According to PBEsol, TiBaLi2O4 (I-42m, no. 121) (remark: without LO-TO splitting) has a highest zone-center phonon frequency of 713 cm-1.
According to HSE06+D3(BJ), N2SeS2O2 (C2/c, no. 15) (remark: without LO-TO splitting) has a highest zone-center phonon frequency of 1273 cm-1.
At the PET-OMat-S+D3(BJ) (machine-learned potential) level, Sb4Se4I3Cl (Cm, no. 8) (remark: without LO-TO splitting) shows a highest zone-center phonon frequency of 209 cm-1.
At the r²SCAN level, HfIr2Ga (I4/mmm) (-2.4% biaxial strain in the (001) plane) (remark: without LO-TO splitting) shows a highest zone-center phonon frequency of 213 cm-1.
At the MACE-MPA-0 (machine-learned potential) level, MoAgNi2 (Pmm2) (remark: without LO-TO splitting) shows a highest zone-center phonon frequency of 219 cm-1.
According to HISS+SOC, Cs2KRbAu2P2 (Pm) (at 8 GPa) (remark: without LO-TO splitting) has a highest zone-center phonon frequency of 371 cm-1.
At the r²SCAN level, Zn7CdSe2Te6 (Pmm2, no. 25) (remark: without LO-TO splitting) shows a highest zone-center phonon frequency of 205 cm-1.
At the r2SCAN+D3(BJ) level, Si2Sb2TeSe5 (P1, no. 1) (at 2 GPa) (remark: without LO-TO splitting) shows a highest zone-center phonon frequency of 542 cm-1.
At the PBEsol level, AuAsO4 (I-4, no. 82) (remark: without LO-TO splitting) shows a highest zone-center phonon frequency of 791 cm-1.
At the rVV10 level, GaBrI2 (C2/m, no. 12) (at 3 GPa) (remark: without LO-TO splitting) shows a highest zone-center phonon frequency of 275 cm-1.
According to PBEsol, 4H-SiC (P63mc) (+1.5% shear strain between [0001] and [1-100]) (remark: without LO-TO splitting) has a highest zone-center phonon frequency of 908 cm-1. Measurements on unstrained SiC (3C (zinc blende), F-43m) find a highest zone-centre phonon of 797.5 cm⁻¹ (292 K, FTIR reflectance).
At the MACE-MPA-0 (machine-learned potential) level, W2VZrN2 (Amm2, no. 38) (remark: without LO-TO splitting) shows a highest zone-center phonon frequency of 487 cm-1.
According to PBEsol, WO2 (Fm-3m) (remark: without LO-TO splitting) has a highest zone-center phonon frequency of 552 cm-1.
According to GAM, InCoNiSc (F-43m, no. 216) (remark: without LO-TO splitting) has a highest zone-center phonon frequency of 264 cm-1.
According to MACE-MPA-0 (machine-learned potential), D022 tantalum trialuminide (ε_biax = +2% in the (001) plane) (remark: without LO-TO splitting) has a highest zone-center phonon frequency of 326 cm-1.
According to HSE06, zinc telluride (P3m1, no. 156) (remark: without LO-TO splitting) has a highest zone-center phonon frequency of 203 cm-1. Experimentally, ZnTe (zinc blende, F-43m) has a highest zone-centre phonon of 177 cm⁻¹ (single crystal, 300 K, off-resonance Raman).
According to HSE06, InAu (Pnma, no. 62) (remark: without LO-TO splitting) has a highest zone-center phonon frequency of 145 cm-1.
According to PET-OMAD-S (machine-learned potential), InAl2P2Sb (P3m1) (remark: without LO-TO splitting) has a highest zone-center phonon frequency of 408 cm-1.
According to PET-OMat-S (machine-learned potential), SrSbH (R3m, no. 160) (remark: without LO-TO splitting) has a highest zone-center phonon frequency of 1684 cm-1.
At the MACE-MPA-0 (machine-learned potential) level, LuY3Mg2 (P4/mmm, no. 123) (remark: without LO-TO splitting) shows a highest zone-center phonon frequency of 205 cm-1.
At the PBEsol level, MgAuPdZn (F-43m) (remark: without LO-TO splitting) shows a highest zone-center phonon frequency of 274 cm-1.
According to r²SCAN, Fe4HfSi3 (P4/mmm) (remark: without LO-TO splitting) has a highest zone-center phonon frequency of 453 cm-1.
According to r²SCAN, ordered Sn0.4Si0.1Ge0.5 (Imm2, no. 44) ((010) in-plane biaxial strain of -3%, no out-of-plane cell relaxation) (remark: without LO-TO splitting) has a highest zone-center phonon frequency of 373 cm-1.
According to rev-vdW-DF2, Sb4Se3 (R-3m, no. 166) (+1% uniaxial deformation along [1-100]) (remark: without LO-TO splitting) has a highest zone-center phonon frequency of 185 cm-1.
At the WC level, InPd (P6_3/mmc, no. 194) (remark: without LO-TO splitting) shows a highest zone-center phonon frequency of 187 cm-1.
According to PBEsol, pyrite-type SnO2 (Pa-3) (+1.5% shear strain between [110] and [001]) (remark: without LO-TO splitting) has a highest zone-center phonon frequency of 631 cm-1. When unstrained SnO2 (rutile, P42/mnm) is measured, the highest zone-centre phonon is 776 cm⁻¹ (B2g Raman).
According to PBEsol, Zn4Rh2GeSi (P-6m2, no. 187) (remark: without LO-TO splitting) has a highest zone-center phonon frequency of 363 cm-1.
According to PET-OMAD-S (machine-learned potential), GaAgSTe (I2_12_12_1, no. 24) (remark: without LO-TO splitting) has a highest zone-center phonon frequency of 310 cm-1.
According to r²SCAN, YSbV2O8 (P2, no. 3) (remark: without LO-TO splitting) has a highest zone-center phonon frequency of 939 cm-1.
At the GFN1-xTB (tight binding) level, ordered Sn0.375Si0.125Ge0.5 (Cm, no. 8) (remark: without LO-TO splitting) shows a highest zone-center phonon frequency of 304 cm-1.
At the PBEsol level, Ac4Se3STe2 (Cm, no. 8) (+0.5% uniaxial deformation along [010]) (remark: without LO-TO splitting) shows a highest zone-center phonon frequency of 227 cm-1.
According to HSE06+D3, phosphorus(III) fluoride (Ama2, no. 40) (remark: without LO-TO splitting) has a highest zone-center phonon frequency of 859 cm-1.